First-principles data

trigonal ordered MgSe0.5Te0.5 [#156], at a pressure of 6 GPa / r²SCAN / lattice parameter a: 4.235 angstrom / c-axis lattice parameter: 6.856 angstrom / crystallographic density Dx: 3.979 g/cm³ / mean distance to the closest neighbouring atom: 2.539 angstrom / shortest Se nearest-neighbour distance: 2.487 angstrom / largest Se–ligand distance in the first coordination shell: 2.526 angstrom
chalcopyrite Ga0.5Al0.5N, -0.75% biaxial strain parallel to (001) / r²SCAN / lattice parameter a: 4.401 angstrom / c-axis lattice parameter: 8.947 angstrom / crystallographic density Dx: 4.781 g/cm³ / mean distance to the closest neighbouring atom: 1.900 angstrom / shortest N nearest-neighbour distance: 1.882 angstrom / largest N–ligand distance in the first coordination shell: 1.951 angstrom
Cs2SnCl3Br [I4mm] / r²SCAN / lattice parameter a: 5.565 angstrom / c-axis lattice parameter: 17.77 angstrom / crystallographic density Dx: 3.443 g/cm³ / mean distance to the closest neighbouring atom: 3.024 angstrom
monoclinic La3Y2LuSb3Bi3 [#8] / r²SCAN / lattice parameter a: 7.868 angstrom / b lattice parameter: 13.63 angstrom / c-axis lattice parameter: 7.848 angstrom / crystallographic density Dx: 7.378 g/cm³ / mean distance to the closest neighbouring atom: 3.155 angstrom / lattice angle β of the conventional cell: 109.5 °
GeBi2Te4 [R-3m] / r2SCAN+rVV10 / lattice parameter a: 4.333 angstrom / c-axis lattice parameter: 41.97 angstrom / crystallographic density Dx: 7.306 g/cm³ / mean distance to the closest neighbouring atom: 3.027 angstrom / shortest Te nearest-neighbour distance: 2.997 angstrom / largest Te–ligand distance in the first coordination shell: 3.260 angstrom [expt.: a = 4.323 Å (trigonal), density 7.54 g/cm³ (hexagonal)]
CoPt2Cu [Pmmm] / GGA-PBEsol / lattice parameter a: 2.706 angstrom / b lattice parameter: 3.586 angstrom / c-axis lattice parameter: 5.410 angstrom / crystallographic density Dx: 16.22 g/cm³ / mean distance to the closest neighbouring atom: 2.618 angstrom
CrB2 [P63/mmc] / r²SCAN / lattice parameter a: 2.901 angstrom / c-axis lattice parameter: 12.73 angstrom / crystallographic density Dx: 5.267 g/cm³ / mean distance to the closest neighbouring atom: 1.852 angstrom [expt.: CrB2 (AlB2 type, P6/mmm): density 5.16 g/cm³ (X-ray density)]
monoclinic WP2 [#12], uniaxial strain ε = -1.5% along [100] / r²SCAN / lattice parameter a: 8.355 angstrom / b lattice parameter: 3.194 angstrom / c-axis lattice parameter: 7.485 angstrom / crystallographic density Dx: 9.336 g/cm³ / mean distance to the closest neighbouring atom: 2.375 angstrom / shortest P nearest-neighbour distance: 2.173 angstrom [expt.: WP2 (alpha, monoclinic OsGe2-type, C2/m): a = 8.49, b = 3.162, c = 7.456 Å (single crystal, single-crystal X-ray diffraction, on the paper's own axes); unstrained WP2 (α, C2/m): density 9.3 g/cm³]
Co3CuAl2 [P4mm], +3% biaxial strain in the (001) plane / GGA-PBEsol / lattice parameter a: 2.875 angstrom / c-axis lattice parameter: 8.393 angstrom / crystallographic density Dx: 7.046 g/cm³ / mean distance to the closest neighbouring atom: 2.442 angstrom / shortest Cu nearest-neighbour distance: 2.485 angstrom / largest Cu–ligand distance in the first coordination shell: 2.875 angstrom
rhombohedral Al2CaB2O7 [#155] / r²SCAN / lattice parameter a: 4.810 angstrom / c-axis lattice parameter: 23.60 angstrom / crystallographic density Dx: 2.399 g/cm³ / mean distance to the closest neighbouring atom: 1.535 angstrom
PtNi5 [P2/m] / r²SCAN / lattice parameter a: 3.590 angstrom / b lattice parameter: 3.583 angstrom / c-axis lattice parameter: 5.631 angstrom / crystallographic density Dx: 11.82 g/cm³ / mean distance to the closest neighbouring atom: 2.483 angstrom / mean bond length at the Pt site for 12-fold coordination: 2.553 angstrom
trigonal ordered Cd0.75Mg0.25S0.5Te0.5 [#156], at a pressure of 6 GPa / HSE / lattice parameter a: 4.222 angstrom / c-axis lattice parameter: 13.86 angstrom / crystallographic density Dx: 5.284 g/cm³ / mean distance to the closest neighbouring atom: 2.509 angstrom / mean Mg-site bond distance (CN = 4): 2.583 angstrom
tetragonal MgNaAsO4 [#82] / r²SCAN / lattice parameter a: 5.243 angstrom / c-axis lattice parameter: 7.700 angstrom / crystallographic density Dx: 2.922 g/cm³ / mean distance to the closest neighbouring atom: 1.820 angstrom / shortest Na nearest-neighbour distance: 2.348 angstrom / largest Na–ligand distance in the first coordination shell: 2.348 angstrom
tetragonal AlCu2Ni [#123] / r²SCAN / lattice parameter a: 3.537 angstrom / c-axis lattice parameter: 3.720 angstrom / crystallographic density Dx: 7.592 g/cm³ / mean distance to the closest neighbouring atom: 2.501 angstrom
triclinic ScInGeAl [#2] / r²SCAN / lattice parameter a: 4.085 angstrom / b lattice parameter: 4.076 angstrom / c-axis lattice parameter: 4.624 angstrom / crystallographic density Dx: 5.593 g/cm³ / mean distance to the closest neighbouring atom: 2.883 angstrom / mean bond length at the Ge site for 12-fold coordination: 3.018 angstrom
tetragonal In2AuTi [#123] / r²SCAN / lattice parameter a: 4.324 angstrom / c-axis lattice parameter: 4.093 angstrom / crystallographic density Dx: 10.29 g/cm³ / mean distance to the closest neighbouring atom: 2.977 angstrom / shortest Ti nearest-neighbour distance: 2.977 angstrom / largest Ti–ligand distance in the first coordination shell: 3.058 angstrom
L12 Pt3Ti, uniaxial strain ε = -2% along [111] / r²SCAN / lattice parameter a: 3.910 angstrom / crystallographic density Dx: 17.60 g/cm³ / mean distance to the closest neighbouring atom: 2.741 angstrom / shortest Ti nearest-neighbour distance: 2.741 angstrom / largest Ti–ligand distance in the first coordination shell: 2.788 angstrom / ⟨ε⊥⟩: 0.563 % [expt.: unstrained Pt3Ti (L1_2, Pm-3m): a = 3.89 Å]
Nb4Mo3Pt [Pmmm], +3% biaxial strain in the (001) plane / r²SCAN / lattice parameter a: 3.358 angstrom / b lattice parameter: 4.691 angstrom / c-axis lattice parameter: 8.722 angstrom / crystallographic density Dx: 10.33 g/cm³ / mean distance to the closest neighbouring atom: 2.734 angstrom / shortest Pt nearest-neighbour distance: 2.788 angstrom
tetragonal CuLaOS [#129], at a pressure of 5 GPa / r²SCAN / lattice parameter a: 3.930 angstrom / c-axis lattice parameter: 8.323 angstrom / crystallographic density Dx: 6.471 g/cm³ / mean distance to the closest neighbouring atom: 2.356 angstrom / mean La-site bond distance (CN = 4): 2.338 angstrom [expt.: CuLaOS (ZrCuSiAs type, P4/nmm) at ambient pressure: a = 3.993, c = 8.553 Å; CuLaOS (P4/nmm) at ambient pressure: density 6.14 g/cm³ (measured density)]
monoclinic Ir2SbAsSe2 [#4], uniaxial strain ε = -1.5% along [001] / r²SCAN / lattice parameter a: 6.123 angstrom / b lattice parameter: 6.123 angstrom / c-axis lattice parameter: 6.022 angstrom / crystallographic density Dx: 10.87 g/cm³ / mean distance to the closest neighbouring atom: 2.497 angstrom / shortest Sb nearest-neighbour distance: 2.562 angstrom
tetragonal Ga7As6Sb [#119] / r²SCAN / lattice parameter a: 4.060 angstrom / c-axis lattice parameter: 40.05 angstrom / crystallographic density Dx: 5.330 g/cm³ / mean distance to the closest neighbouring atom: 2.475 angstrom
β-Sn / r²SCAN / lattice parameter a: 5.866 angstrom / c-axis lattice parameter: 3.205 angstrom / crystallographic density Dx: 7.150 g/cm³ / mean distance to the closest neighbouring atom: 3.040 angstrom / shortest Sn nearest-neighbour distance: 3.040 angstrom / largest Sn–ligand distance in the first coordination shell: 3.205 angstrom [expt.: a = 5.831, c = 3.182 Å (β, white, tetragonal, 293 K), density 7.3 g/cm³ (white tin (β, body-centred tetragonal))]
rhombohedral BiRb2CsF6 [#146], -0.5% biaxial strain parallel to (0001) / r²SCAN / lattice parameter a: 6.913 angstrom / c-axis lattice parameter: 16.90 angstrom / crystallographic density Dx: 4.465 g/cm³ / mean distance to the closest neighbouring atom: 2.428 angstrom / shortest F nearest-neighbour distance: 2.206 angstrom / largest F–ligand distance in the first coordination shell: 2.332 angstrom
A15 Cr3Si, -2% biaxial strain parallel to (111) / r²SCAN / lattice parameter a: 4.442 angstrom / crystallographic density Dx: 6.981 g/cm³ / mean distance to the closest neighbouring atom: 2.281 angstrom / shortest Si nearest-neighbour distance: 2.462 angstrom / largest Si–ligand distance in the first coordination shell: 2.504 angstrom / lattice strain Δd/d0 of the (111) planes: 1.420 % [expt.: unstrained Cr3Si (A15, Pm-3n): density 6.5 g/cm³; unstrained Cr3Si (cubic, Pm-3n): a = 4.56 Å]
GaAs / r²SCAN / lattice parameter a: 5.666 angstrom / crystallographic density Dx: 5.280 g/cm³ / mean distance to the closest neighbouring atom: 2.454 angstrom / mean bond length at the As site for 4-fold coordination: 2.454 angstrom [expt.: a = 5.653 Å (zincblende, 300 K), density 5.31 g/cm³ (crystalline)]
fluorite CdF2 [#225], uniaxial strain ε = -2.25% along [111] / r²SCAN / lattice parameter a: 5.397 angstrom / crystallographic density Dx: 6.360 g/cm³ / mean distance to the closest neighbouring atom: 2.302 angstrom / shortest Cd nearest-neighbour distance: 2.302 angstrom / largest Cd–ligand distance in the first coordination shell: 2.349 angstrom / ⟨ε⊥⟩: 0.924 % [expt.: unstrained CdF2 (CaF2 type, Fm-3m): a = 5.41 Å; unstrained CdF2 (Fm-3m): density 6.33 g/cm³ (298 K)]
Sc2Co [I4/mcm] / r²SCAN / lattice parameter a: 6.275 angstrom / c-axis lattice parameter: 5.625 angstrom / crystallographic density Dx: 4.463 g/cm³ / mean distance to the closest neighbouring atom: 2.701 angstrom / mean bond length at the Sc site for 4-fold coordination: 2.701 angstrom [expt.: a = 6.377, c = 5.618 Å (X-ray diffraction)]
tetragonal Ga2Mg6Sr [#123] / r²SCAN / lattice parameter a: 4.548 angstrom / c-axis lattice parameter: 10.22 angstrom / crystallographic density Dx: 2.930 g/cm³ / mean distance to the closest neighbouring atom: 2.892 angstrom / mean bond length at the Ga site for 5-fold coordination: 2.733 angstrom
tetragonal AlSb [#136] / r²SCAN / lattice parameter a: 7.528 angstrom / c-axis lattice parameter: 4.386 angstrom / crystallographic density Dx: 3.975 g/cm³ / mean distance to the closest neighbouring atom: 2.663 angstrom / shortest Al nearest-neighbour distance: 2.663 angstrom / largest Al–ligand distance in the first coordination shell: 2.697 angstrom [expt.: AlSb (F-43m): density 4.28 g/cm³]
CaLa2InS [P4/mmm] / GGA-PBEsol / lattice parameter a: 5.468 angstrom / c-axis lattice parameter: 5.212 angstrom / crystallographic density Dx: 4.953 g/cm³ / mean distance to the closest neighbouring atom: 2.891 angstrom
orthorhombic ordered Mg0.75Cd0.25O [#47], uniaxial strain ε = +1.5% along [100] / r²SCAN / lattice parameter a: 3.106 angstrom / b lattice parameter: 4.359 angstrom / c-axis lattice parameter: 6.198 angstrom / crystallographic density Dx: 4.934 g/cm³ / mean distance to the closest neighbouring atom: 2.131 angstrom / shortest Mg nearest-neighbour distance: 2.082 angstrom
monoclinic ordered Sr0.2Ca0.8O [#12], -0.8% biaxial strain parallel to (001) / r²SCAN / lattice parameter a: 11.34 angstrom / b lattice parameter: 3.413 angstrom / c-axis lattice parameter: 8.469 angstrom / crystallographic density Dx: 3.808 g/cm³ / mean distance to the closest neighbouring atom: 2.374 angstrom / shortest Ca nearest-neighbour distance: 2.352 angstrom